{"compound": "rhombohedral Sb₂SeTe₂", "space_group": "R3m", "system": "two-dimensional (2D) nanosheet, 1 monolayer", "method": "PBE+D3(BJ)", "remark": "doubtful", "EA [eV]": 4.03}
{"compound": "BiSeBr", "space_group": "Pnma", "method": "PBE+D3(BJ)", "unit-cell parameter a [angstrom]": 8.205, "lattice constant b [angstrom]": 4.104, "length of lattice vector c [angstrom]": 10.36, "measured": "a = 8.214, b = 4.108, c = 10.477 Å (powder XRD, on the paper's own axes)"}
{"compound": "rhombohedral InSbSeTe₂", "space_group": "R3m", "system": "two-dimensional (2D) nanosheet, 1 monolayer", "method": "r²SCAN+D3(BJ)", "cleaving energy [J/m^2]": 0.33}
{"compound": "EuPd2Si2", "space_group": "I4/mmm", "method": "PW91", "largest on-site spin moment [μB]": 6.954}
{"compound": "rhombohedral antimony trisulfide (Sb₂S₃)", "space_group": "R3̄m", "system": "two-dimensional (2D) nanosheet, 2-layer slab", "method": "PBE+D3", "directional harmonic mean hole mass ⟨1/m_h*⟩⁻¹ [m_e]": 0.708}
{"compound": "monoclinic RuNiGe₂", "space_group": "P2₁", "system": "(100) surface plane, 9.4 Å thick layer", "method": "PBEsol", "electronic DOS in a window of about ±0.2 eV centered on the Fermi energy [states/eV per atom]": 0.523}
{"compound": "trigonal Ga₂AsBi", "space_group": "P3m1", "system": "(112̄0) surface plane, 6.5 Å thick layer", "method": "PBE", "EA [eV]": 4.36}
{"compound": "Ga5Al2As7", "space_group": "Cm", "system": "neutral As vacancy (site 2 of 7), 42-atom cell, from the pure elements", "method": "r2SCAN", "remark": "doubtful: it includes the strain energy of another functional's geometry", "E_f [eV]": 3.71}
{"compound": "MoWN2", "space_group": "P-6m2", "system": "neutral N vacancy (next to 6 Mo), 32-atom cell", "method": "PBEsol", "electronic DOS in a window of about ±0.4 eV centered on the Fermi energy [states/eV per atom]": 0.469}
{"compound": "Ga₆Te₃Se₂S", "system": "two-dimensional (2D) nanosheet", "method": "PBE+D3", "remark": "doubtful", "ionization potential (IP) [eV]": 5.05}
{"compound": "monoclinic Ge₂BiSbTe₅", "space_group": "Cm", "system": "(010) surface plane, 12.1 Å thick layer", "method": "r2SCAN", "EA [eV]": 3.96}
{"compound": "monoclinic In₂Ga₄PAs₅", "space_group": "Pm", "system": "Ti at the In position (Ti_In) (next to 2 As and 2 P), substituted fraction x = 1/4", "method": "PBE", "unit-cell parameter a [angstrom]": 7.177, "lattice constant b [angstrom]": 4.116, "length of lattice vector c [angstrom]": 10.09, "doped-site bond distance d_avg, averaged over the 4 nearest neighbours [angstrom]": 2.492, "ΔV_atom/V_atom [%]": -1.260}
{"compound": "Au3Ag", "space_group": "R-3m", "system": "neutral Au vacancy (site 4 of 4), 32-atom cell, Au-rich", "method": "r2SCAN", "E_f [eV]": 0.30}
{"compound": "CuSe", "space_group": "P4/nmm", "system": "sheet, 3 layers", "method": "r²SCAN+D3(BJ)", "cleaving energy [J/m^2]": 0.66}
{"compound": "sinoite (disilicon dinitride oxide)", "system": "(010) surface plane, 11.0 Å thick layer", "method": "PBE", "remark": "doubtful: it includes the strain energy of another functional's geometry", "surface formation energy [J/m^2]": 1.99}
{"compound": "SrF2", "system": "(111) film, about 10 Å thick", "method": "PBE", "EA [eV]": 1.39}
{"compound": "monoclinic ordered Hf₀.₅Zr₀.₅Se₂", "space_group": "C2/m", "method": "PET-OMat-S+D3(BJ) (machine-learned potential)", "volume [Å³ per atom]": 24.3}
{"compound": "rhombohedral TiHfCN", "space_group": "R3m", "method": "AM05", "electronic DOS in a window of about ±0.4 eV centered on the Fermi energy [states/eV per atom]": 0.295}
{"compound": "zinc diphosphide (ZnP₂)", "system": "thin (001)-oriented layer, thickness ~14 Å, As replacing the outermost P atoms", "method": "PBE0@PBE", "calculated smallest valence-to-conduction band gap at the same k-point [eV]": 3.141}
{"compound": "BaSrZrTiO6", "space_group": "F-43m", "method": "LDA", "volume [Å³ per atom]": 13.0}
{"compound": "monoclinic W₂MoS₆", "space_group": "Cm", "system": "two-dimensional (2D) nanosheet, 2-layer slab", "method": "HSE06@PBE", "calculated smallest valence-to-conduction band gap at the same k-point [eV]": 2.221}
{"compound": "monoclinic ReGe₂", "space_group": "C2/m", "system": "(100) surface plane, 16.0 Å thick layer", "method": "r2SCAN", "work function Φ [eV]": 4.71}
{"compound": "orthorhombic CrMn₂Se₃", "space_group": "Immm", "system": "(100) surface plane, 5.6 Å thick layer", "method": "PBEsol", "work function Φ [eV]": 4.04}
{"compound": "SnGe3", "space_group": "R3m", "system": "neutral Ge vacancy (next to 3 Ge and 1 Sn), 28-atom cell", "method": "PBEsol", "electronic DOS in a window of about ±0.4 eV centered on the Fermi energy [states/eV per atom]": 0.250}
{"compound": "beta-ruthenium tetraphosphide", "space_group": "P1̄", "method": "PBE", "volume [Å³ per atom]": 15.8, "measured": "volume 15.44 Å³/atom (diffraction)"}
{"compound": "lonsdaleite germanium", "system": "(0001) surface plane, 6.7 Å film with H-terminated surfaces", "method": "HSE06", "calculated smallest valence-to-conduction band gap at the same k-point [eV]": 1.078}
{"compound": "orthorhombic TiNbSi₄", "space_group": "F222", "method": "PBE", "electronic DOS in a window of about ±0.2 eV centered on the Fermi energy [states/eV per atom]": 0.253}
{"compound": "Mg3ZnO4", "space_group": "P4/mmm", "system": "(110) surface, 4.3 Å film", "method": "HSE06", "calculated smallest valence-to-conduction band gap at the same k-point [eV]": 4.191}
{"compound": "LiH", "space_group": "Fm-3m", "method": "PBEsol", "volume [Å³ per atom]": 7.9, "measured": "volume 8.45 Å³/atom (diffraction)"}
{"compound": "orthorhombic TaMo", "space_group": "Cmmm", "system": "W at the Ta position (W_Ta), substituted fraction x = 1/16", "method": "PBEsol", "electronic DOS in a window of about ±0.4 eV centered on the Fermi energy [states/eV per atom]": 0.662}
{"compound": "trigonal In₃NAsSb", "space_group": "P3m1", "system": "neutral N self-interstitial (Nᵢ), 24 atoms per supercell, pure elements as reference", "method": "PBE+D3", "remark": "doubtful: it includes the strain energy of another functional's geometry", "E_f [eV]": 0.53}
{"compound": "hexagonal NiFe", "space_group": "P6̄m2", "method": "PBEsol", "remark": "doubtful", "electronic DOS in a window of about ±0.2 eV centered on the Fermi energy [states/eV per atom]": 0.946}